Compound & Space group & Case & Theory & Remark & Result & measured \\
\hline
ordered Ga$_{0.5}$Al$_{0.5}$P & R3m & +2.4% biaxial strain in the (0001) plane & DFT (LDA) & - & volume 21 Å³/atom & - \\
Fe$_{6}$Co$_{5}$Ni & Pmmm & - & DFT-PBEsol & - & net moment 2.1 μB/atom & - \\
VNbO$_{4}$ & I-4m2 & no spin & DFT-PBEsol & doubtful & energy relative to the ferromagnetic start 221.3 meV per V atom & - \\
MgZn$_{5}$O$_{6}$ & Cm & - & MACE-MPA-0 (machine-learned potential) & - & volume 12 Å³/atom & - \\
aluminium nitride & - & on the lattice of GaN & PET-MAD-S 1.6 (machine-learned potential) & - & shear modulus (Hill average) 120.6 GPa; Young's modulus (Hill average) 282.8 GPa; elastic constant C11 324.2 GPa; elastic constant C12 71.23 GPa; elastic constant C13 48.57 GPa; elastic constant C33 310.0 GPa & unstrained AlN (P63mc): shear modulus 130 GPa (polycrystal, ultrasonic), C33 389 GPa; unstrained AlN (hexagonal, P63mc): C12 140 GPa (single crystal, extracted by fitting measured SAW data, surface acoustic wave velocities); unstrained AlN (wurtzite, P63mc): Young's modulus 300 GPa (ceramic), C11 411 GPa (single crystal, Brillouin scattering), C13 100 GPa (300 K) \\
InGaP2 & P3m1 & - & GW (G0W0 from PBE) & - & theoretical smallest direct gap 1.270 eV & Ga0.5In0.5P (alloy, F-43m): band gap 1.92 eV (298 K, totally disordered alloy, near 1:1 Ga:In) \\
ordered PtS$_{0.5}$Se$_{1.5}$ & P2$_{1}$/m & - & vdW-DF-cx & doubtful: it relaxed to a cell whose proportions differ from the given one's by over 8% & volume 21 Å³/atom & - \\
TaRe$_{2}$S$_{5}$Se & - & ultrathin sheet, +2.4% uniaxial strain in its plane, at right angles to a shortest lattice vector, other dimensions held & DFT-PBE & - & energy relative to the unstrained cell 5.340 meV/atom; uniaxial stress, positive in tension 2.362 N/m & - \\